Simulation summary

When Ge substituting for Si in ilmenite-type ZnSiO3 (R-3) (12.5% Ge) is calculated with DFT-PBEsol, the theoretical largest gap near EF is 3.666 eV and the theoretical E_LUMO − E_HOMO is 3.666 eV.
We ran PBEsol+SOC on a Ga substitutional on Zn in Mg4Zn3O7 (R3) (1 out of 6) and found that its theoretical largest gap near EF is 2.227 eV and its theoretical E_LUMO − E_HOMO is 0.000 eV.
When a neutral Ga vacancy in CsGaS3 (P21/c) (40-atom cell) is calculated with DFT-HSE06, the theoretical largest gap near EF is 2.052 eV, the theoretical E_LUMO − E_HOMO is 1.009 eV, the net spin magnetization integrated over the cell is 1 μ_B and the largest single-site spin moment (m_max) is 0.517 μ_B. When CsGaS3 (P21/c) is measured, the optical gap is 2.78 eV (at an unstated temperature, by diffuse reflectance spectroscopy, on a powder).
When a neutral Se-on-Te antisite defect (next to 3 W) in W3MoSe5Te3 (P1) (24-atom supercell) is calculated with MS2, the theoretical largest gap near EF is 1.018 eV and the theoretical E_LUMO − E_HOMO is 1.018 eV.
When a neutral O vacancy (site 3 of 4) in Rb4CuSi2O7 (P-1) (28-atom cell) is calculated with DSH, the theoretical largest gap near EF is 4.324 eV, the theoretical E_LUMO − E_HOMO is 4.324 eV, the net spin magnetization integrated over the cell is 2 μ_B and the largest single-site spin moment (m_max) is 0.868 μ_B.
When a vanadium substitutional on Cd (next to 4 Te) in Cd3Hg2Se2Te3 (Cm) (1 out of 9) is calculated with M08-SO (remark: doubtful: the run may have ended in a false, metastable or unconverged electronic or spin state), the theoretical largest gap near EF is 1.686 eV, the theoretical E_LUMO − E_HOMO is 1.686 eV, the net spin magnetization integrated over the cell is 1 μ_B and the largest single-site spin moment (m_max) is 2.331 μ_B.
When a neutral As-on-Ga antisite defect (site 2 of 3) in Ga3BAs4 (P1) (32-atom supercell) is calculated with DFT-HSE06, the theoretical largest gap near EF is 0.487 eV and the theoretical E_LUMO − E_HOMO is 0.322 eV.
When ordered Ga0.25Al0.75As (I-42m) is calculated with DFT-HSE06, the theoretical largest gap near EF is 2.119 eV and the theoretical E_LUMO − E_HOMO is 2.119 eV. Experimentally, Ga0.25Al0.75As (alloy, F-43m) has a band gap of 2.0 eV (300 K, indirect, Schottky barrier photoresponse).
When neutral H in an interstitial position in Sc2In2AlN5 (R-3m) (40-atom supercell) is calculated with DFT-PBEsol, the theoretical largest gap near EF is 1.363 eV and the theoretical E_LUMO − E_HOMO is 0.000 eV.
When Rb2K2RhO4 (C2/m) is calculated with r²SCAN0, the theoretical largest gap near EF is 3.567 eV, the theoretical E_LUMO − E_HOMO is 3.567 eV and the largest single-site spin moment (m_max) is 1.597 μ_B.
When a P substitutional on O (5-fold site) in BaO3 (Aea2) (16.7% P-doped) is calculated with DFT-HSE06, the theoretical largest gap near EF is 1.153 eV, the theoretical E_LUMO − E_HOMO is 1.153 eV, the net spin magnetization integrated over the cell is 1 μ_B and the largest single-site spin moment (m_max) is 0.118 μ_B.
We ran r²SCAN+D3(BJ) on a P substitutional on Se (site 3 of 3) in Hf3Sn2S7Se3 (P3m1) (1 out of 9) (remark: doubtful: the moment doesn't fit the electron count, so bands are partly filled on this k-mesh) and found that its theoretical largest gap near EF is 0.431 eV and its theoretical E_LUMO − E_HOMO is 0.000 eV.
When an Ir substitutional on vanadium in zircon-type YVO4 (16.7% Ir-doped) is calculated with DFT (LDA) (remark: doubtful), the theoretical largest gap near EF is 1.623 eV. Experimentally, undoped YVO4 (I41/amd) has a band gap of 3.5 eV (host of activated phosphor).
When hexagonal perovskite BaNiO3 is calculated with AK13, the theoretical largest gap near EF is 1.695 eV and the theoretical E_LUMO − E_HOMO is 1.695 eV.
When CdIn5Al2Sb8 (C2) (close pair) is calculated with DFT-HSE06, the theoretical largest gap near EF is 0.643 eV and the theoretical E_LUMO − E_HOMO is 0.000 eV.
We ran DD-r²SCANH on a Pb substitutional on Si in SiS2 (P2_1/c) (1 out of 12) and found that its theoretical largest gap near EF is 3.342 eV and its theoretical E_LUMO − E_HOMO is 3.342 eV.